DFT (PBEsol) predicts that CdInGaSe2Te2 (C2) (at 2 GPa) has a lowest optical phonon at the zone centre (negative if imaginary) of 47.53 cm⁻¹.
r2SCAN meta-GGA predicts that Hf$_2$Au$_3$ (P4/nmm) (in the Ti$_2$Au$_3$ lattice) has a density of states within about 0.2 eV of the Fermi level of 0.303 states/eV per atom.
rSCAN gives NbAg$_2$ (P6/mmm) a density of states within about 0.4 eV of the Fermi level of 0.364 states/eV per atom.
MACE-MPA-0 (machine-learned potential) gives Hf$_4$RhZn (P4/mmm) (ε$_{biax}$ = +3% in the (001) plane) an energy relative to the unstrained cell of 15.90 meV/atom and a mean in-plane stress, positive in tension of 4.623 GPa.
LDA (VWN) predicts that CoAuIn$_3$ (P3m1) (pressurized to 6 GPa) has a density of states within about 0.2 eV of the Fermi level of 0.331 states/eV per atom.
DFT (PBEsol) predicts that NiCuAl (Cmcm) (ε$_{biax}$ = +2.4% in the (010) plane) has a computed band gap of 0.00 eV.
DFT-LDA gives V$_6$WGe (Pm$\bar{3}$) a volume of 13.2 Å³/atom.
DFT (PBEsol) predicts that rock-salt GaTe (Fm-3m) has a lattice constant a of 5.794 Å, a density of 6.739 g/cm³, a mean distance to the nearest neighbour of 2.897 Å, a shortest distance from Ga to its first shell of neighbours of 2.897 Å and a longest distance from Ga to its first shell of neighbours of 2.897 Å. Measurements on GaTe (monoclinic, C2/m) find a density of 5.44 g/cm³.
DFT (PBEsol) gives Ni$_6$FeSb (Cmmm) a lowest optical phonon at the zone centre (negative if imaginary) of 111.4 cm⁻¹.
DFT (PBEsol) gives NaAgSe (F$\bar{4}$3m) (remark: without LO-TO splitting) a highest zone-center phonon of 211 cm-1.
PET-MAD-S 1.6 (machine-learned potential) gives YNbSi (P4/nmm) (remark: without LO-TO splitting) a highest zone-center phonon of 290 cm-1.
r2SCAN meta-GGA gives Ga$_2$Se$_2$Te (I4$_1$md) a static dielectric constant of 8.8.
RS-DDH gives AlP (P42/mnm) (+1.5% biaxial strain in the (100) plane, other dimensions held) a computed band gap of 2.49 eV. As measured, unstrained AlP (zincblende, F-43m) has a band gap of 2.49 eV (0 K, indirect).
DFT (PBEsol) predicts that Mg$_2$BN$_2$Br (C2/c) (pressurized to 8 GPa) has a static dielectric constant of 9.8.
RS-DDH predicts that BaTeWO6 (P3) has a computed band gap of 4.97 eV.
r2SCAN meta-GGA predicts that Sc$_2$InAlN$_4$ (P4mm) has a volume of 11.1 Å³/atom.
optPBE-vdW predicts that PtGe$_2$ (Pnnm) has a formation energy of -0.30 eV/atom.
MACE-MPA-0 (machine-learned potential) predicts that MgY$_2$ZrN$_4$ (I$\bar{4}$2m) has a bulk modulus of 108 GPa.
RS-DDH predicts that HfP$_2$O$_6$F$_2$ (P$\bar{3}$m1) has a computed smallest direct gap of 8.946 eV.
GAM predicts that BaCu$_2$Se$_2$ (P$\bar{3}$m1) has a volume of 25.4 Å³/atom. As measured, BaCu2Se2 (Pnma) has a volume of 21.78 Å³/atom (diffraction).
DFT (PBEsol) predicts that V$_2$Al$_3$ (P$\bar{1}$) has a computed band gap of 0.00 eV.
r2SCAN meta-GGA predicts that Hg$_2$SSe (R3m) has a density of 7.660 g/cm³, a mean distance to the nearest neighbour of 2.592 Å, a lattice constant a of 4.279 Å, a lattice constant c of 21.01 Å and a mean distance from the Hg site to its 4 nearest neighbours of 2.623 Å.
r2SCAN meta-GGA predicts that Cs$_2$SrZn$_2$SeS$_3$ (Cm) has a mean electronic relative permittivity of 4.229 and a long-wavelength refractive index (mean over directions) of 2.057.
DFT (PBEsol) predicts that Ti$_6$PtGa (Pm$\bar{3}$) (remark: without LO-TO splitting) has a highest zone-center phonon of 314 cm-1.
r2SCAN meta-GGA gives wurtzite BeSe (under +4.5% shear between [1$\bar{1}$00] and [11$\bar{2}$0]) a computed smallest direct gap of 4.316 eV. As measured, unstrained BeSe (zincblende, F-43m) has a smallest direct gap of 5.5 eV (direct gap at zone centre).
optPBE-vdW predicts that Pt2CuGa (Cmmm) has a formation energy of -0.42 eV/atom.
MS-B86bl gives TiHg (Pmma) a density of states within about 0.2 eV of the Fermi level of 0.523 states/eV per atom, a mean Fermi velocity of 3.943 10⁵ m/s, a spin polarisation near the Fermi level of 16.42 % and a largest spin moment on one atom of 1.054 μB.
r2SCAN meta-GGA gives Ba$_4$O$_3$F$_2$ (C2/m) (remark: without LO-TO splitting) a highest zone-center phonon of 368 cm-1.
r2SCAN meta-GGA predicts that V$_4$ZnSnC$_2$ (P$\bar{6}$m2) has a computed band gap of 0.00 eV.
DFT (PBEsol) gives PbSi5 (C2/m) (+1.2% biaxial strain in the (001) plane) a volume of 23.1 Å³/atom.
DFT (PBEsol) predicts that Al$_3$As$_2$Sb (P3m1) (pressurized to 2 GPa) has a computed band gap of 0.38 eV.
DFT-LDA gives LiSc3Pd4 (Im-3m) a density of states within about 0.4 eV of the Fermi level of 0.601 states/eV per atom and an energy of mixing from ScPd and LiPd in the Pm-3m structure of -14.69 meV/atom.